DFT results

Within HSE06, Ti3InB (space group Pm-3m) (remark: without LO-TO splitting) is found to have a highest phonon wavenumber at q = 0 (without LO–TO splitting) of 700 cm^-1.

Within r2SCAN, Ta2Ru3 (space group I4/mmm) is found to have a volume of 15.6 Å^3/atom.

Within PBEsol, Y6AlGaSe4 (space group C2/m) ((001)-plane biaxial strain: +1%) is found to have a volume of 24.1 Å^3/atom.

Zn7S4Se3 (space group R3m) was studied in PBEsol, where its volume equals 20.5 Å^3/atom.

SrAgSCl (space group P4/nmm) was studied in PET-OMAD-S (machine-learned potential), where its compression modulus equals 46 GPa.

Within optB86b-vdW, InCu2Sn4 (space group R-3m) ((11-20)-plane biaxial strain: -1%) is found to have a DOS near E_F (about ±0.2 eV) of 0.386 states/eV per atom.

Hg4BeSe4Te (space group Imm2) was studied in PBEsol, where its G_H equals 17.07 GPa, its VRH-averaged elastic modulus E equals 46.25 GPa, its Poisson's ratio ν_H in the Hill approximation equals 0.355, its longitudinal sound velocity v_l (polycrystalline) equals 3.148 km s⁻¹, its polycrystalline shear wave velocity equals 1.494 km s⁻¹ and its Θ_D (elastic) equals 166.3 K.

AgHg2AlTe4 (space group I-42m) (under an applied pressure of 1.5 GPa) was studied in LDA (remark: without LO-TO splitting), where its highest phonon wavenumber at q = 0 (without LO–TO splitting) equals 311 cm^-1.

Within HSE06, InNi2Sn (space group P4/mmm) (remark: without LO-TO splitting) is found to have a highest phonon wavenumber at q = 0 (without LO–TO splitting) of 193 cm^-1.

Within rVV10, CdSn3O4 (space group Amm2) ((001)-plane biaxial strain: +2%) (remark: without LO-TO splitting) is found to have a highest phonon wavenumber at q = 0 (without LO–TO splitting) of 445 cm^-1.

AuRhO2 (space group R-3m) was studied in LDA, where its Θ_D (elastic) equals 310.3 K.

Within HSE06, HfRh2Fe (space group P4/mmm) (remark: not the ground state) is found to have a wavenumber of the lowest-lying optical phonon at the Brillouin zone centre (negative if imaginary) of 134.6 cm^-1.

WMoIrRh (space group Pmmm) was studied in r2SCAN, where its electrical resistivity at 300 K equals 7.5 uOhm cm.

KScS2 (space group P-3m1) was studied in r2SCAN, where its formation energy per atom equals -2.03 eV per atom.

Within PET-MAD-S 1.6 (machine-learned potential), ZrPt2 (space group Immm) is found to have a formation energy per atom of -1.07 eV per atom.

CsCl-type NiMn (uniaxial strain ∥ [110]: -1.6%) was studied in PBEsol (remark: without LO-TO splitting), where its highest phonon wavenumber at q = 0 (without LO–TO splitting) equals 264 cm^-1.

Within r2SCAN, Ti6SiSn2 (space group P-62m) is found to have a volume of 17.9 Å^3/atom.

Mg4IrCuGe2 (space group P-6m2) was studied in r²SCAN+SOC, where its DOS near E_F (about ±0.2 eV) equals 0.218 states/eV per atom.

Within r²SCAN+rVV10, MnGa4 (space group Im-3m) ((001)-plane biaxial strain: +2%) is found to have a DOS near E_F (about ±0.4 eV) of 0.252 states/eV per atom, a maximum site-projected spin moment of 2.068 μB, a strain energy of 7.586 meV per atom and a ⟨σ_∥⟩ (tension positive) of 3.452 GPa. In experiments on unstrained MnGa4 (cubic PtHg4 type, Im-3m), the ordered moment is 0.8 μB (for Mn, 1.5 K, neutron powder diffraction).

RhNiCu6 (space group P4/mmm) was studied in PBEsol, where its volume equals 11.5 Å^3/atom.

cubic perovskite BaNbO3 (space group Pm-3m) (at 5 GPa) was studied in r2SCAN, where its DOS near E_F (about ±0.2 eV) equals 0.240 states/eV per atom, its G_H equals 104.1 GPa, its VRH-averaged elastic modulus E equals 267.5 GPa, its elastic stiffness coefficient c11 equals 382.6 GPa, its elastic stiffness coefficient c12 equals 119.7 GPa and its elastic stiffness coefficient c44 equals 88.97 GPa.

InAlGa2Se6 (space group Cm) was studied in r2SCAN, where its calculated bandgap equals 1.04 eV.

HgTl2PbCl4 (space group C2/m) was studied in SOGGA, where its volume equals 28.9 Å^3/atom.

HfZrPt2S8 (space group C2/m) was studied in RS-DDH, where its calculated bandgap equals 1.09 eV.

Cs2CaCd2S4 (space group C2/m) (lattice fixed to that of Cs2CaCd2Se4) was studied in r2SCAN, where its wavenumber of the lowest-lying optical phonon at the Brillouin zone centre (negative if imaginary) equals 27.82 cm^-1, its average ε_∞ equals 4.039 and its long-wavelength refractive index n_∞ averaged over polarisation directions equals 2.010.

SrCa2O3 (space group Immm) was studied in LMBJ, where its hole effective mass (harmonic mean over directions) equals 1.624 m_0.

SnPtO4 (space group Cmmm) was studied in TASK, where its m_e* equals 0.29 m_0.

SbTe5 (space group P2/m) ((001)-plane biaxial strain: +1%) was studied in r2SCAN (remark: without LO-TO splitting), where its highest phonon wavenumber at q = 0 (without LO–TO splitting) equals 144 cm^-1.

Within r2SCAN, Be2Zn3SSe4 (space group R3m) is found to have a unit cell dimension a of 3.826 Å, a lattice constant c of 47.07 Å, a ρ_calc of 4.694 g cm⁻³, a ⟨d_NN⟩ of 2.300 Å, a distance from beryllium to the closest atom in its first coordination shell of 2.222 Å and a distance from Be to its farthest first-shell neighbor of 2.315 Å.

GdCuO2 (space group P63/mmc) ((0001)-plane biaxial strain: -1%) was studied in r2SCAN, where its wavenumber of the lowest-lying optical phonon at the Brillouin zone centre (negative if imaginary) equals 29.01 cm^-1.

Within HSEsol, MgAlSiN3 (space group P21) (remark: without LO-TO splitting) is found to have a highest phonon wavenumber at q = 0 (without LO–TO splitting) of 922 cm^-1.

Within HSE06, Al6N2P2SbAs (space group P1) (remark: doubtful) is found to have a calculated bandgap of 0.20 eV.